First-principles data

r2SCAN+rVV10 predicts that ordered HgGeSb$_{1.5}$As$_{0.5}$ (#5) has a V/N of 29 Å3/atom. PBEsol+U predicts that AlCd$_2$AgO$_4$ (#121) has a V/N of 14 Å3/atom. PBEsol gives Zn$_3$AuIr$_2$ (#123) a V/N of 14 Å3/atom. r2SCAN+SOC predicts that AuTi$_2$C (#166) has a V/N of 14 Å3/atom. HSE06 gives LuB (#11) a V/N of 17 Å3/atom. PET-OMAD-S (machine-learned potential) gives BiNaS$_2$ (#166) a V/N of 30 Å3/atom. HSE06 gives ordered CuS$_{0.5}$Te$_{0.5}$ (#115) a V/N of 21 Å3/atom. MACE-MPA-0 (machine-learned potential) gives GaCo$_2$FeC (#123) a V/N of 11 Å3/atom. r2SCAN predicts that Pt$_7$Sb (#225) has a V/N of 16 Å3/atom. PBEsol gives Ti$_2$CaS$_5$ (#5) a V/N of 21 Å3/atom. r2SCAN predicts that Ca3AlGa2Si2TaO14 (C2) has a V/N of 12 Å3/atom. r2SCAN gives ordered Cd$_{0.375}$Zn$_{0.625}$S$_{0.625}$Se$_{0.375}$ (#156) a V/N of 23 Å3/atom. HISS predicts that Sn$_2$PtEuSi (#107) has a V/N of 23 Å3/atom. PET-OMAD-S+D3(BJ) (machine-learned potential) gives CuF$_3$ (#167) a V/N of 11 Å3/atom. optPBE-vdW gives PtPdCd (C2/m) a V/N of 17 Å3/atom. MACE-MPA-0 (machine-learned potential) predicts that chalcopyrite AgGaS2 (I-42d) has a V/N of 22 Å3/atom. When it is measured, the volume is 21.30 Å³/atom (diffraction). rVV10 predicts that ordered Hf$_{0.75}$Ti$_{0.25}$Se$_{1.25}$Te$_{0.75}$ (#156) has a V/N of 27 Å3/atom. SevenNet-0 (machine-learned potential) predicts that MgCd$_5$S$_6$ (#12) has a V/N of 20 Å3/atom. LDA gives AlSiCN (P3m1) a V/N of 10 Å3/atom. SevenNet-l3i5 (machine-learned potential) gives CaCu2SiS4 (I-42m) a V/N of 20 Å3/atom. r2SCAN predicts that CuCa$_2$O$_3$ (#71) has a V/N of 12 Å3/atom. In experiments on CuCa2O3 (Immm), the volume is 12.56 Å³/atom (diffraction). optB88-vdW gives PtTe (#166) (biaxially strained by +0.8% in the (0001) plane) a V/N of 25 Å3/atom. Experiment gives unstrained PtTe (R-3m) a volume of 22.65 Å³/atom (diffraction). PBEsol predicts that HfPt2Ga (P63/mmc) has a V/N of 17 Å3/atom. PBEsol predicts that Ca4SSe2Te (P-4m2) has a V/N of 32 Å3/atom. optB88-vdW predicts that Zn$_3$N$_2$ (#164) has a V/N of 11 Å3/atom. MS0 predicts that RhPt$_3$ (#221) (external pressure of 6 GPa) has a V/N of 14 Å3/atom. PBEsol gives OsAgCsO$_4$ (#82) a V/N of 22 Å3/atom. PBEsol gives BaSiF6 (R-3m) (+1% uniaxial strain along [0001]) a V/N of 13 Å3/atom. In experiments on unstrained BaSiF6 (R-3m), the volume is 13.08 Å³/atom (diffraction). r2SCAN+rVV10 gives CoMoTiHf (#99) a V/N of 16 Å3/atom. PET-OMAD-S (machine-learned potential) gives Si$_5$C$_3$Ge$_2$ (#119) (biaxially strained by -1.6% in the (001) plane) a V/N of 14 Å3/atom. r2SCAN predicts that Nb$_2$MgO$_6$ (#12) has a V/N of 12 Å3/atom. In the lab, Nb2MgO6 (Pbcn) shows a volume of 11.31 Å³/atom (diffraction). optB86b-vdW gives GaZrSc$_2$ (#123) a V/N of 21 Å3/atom.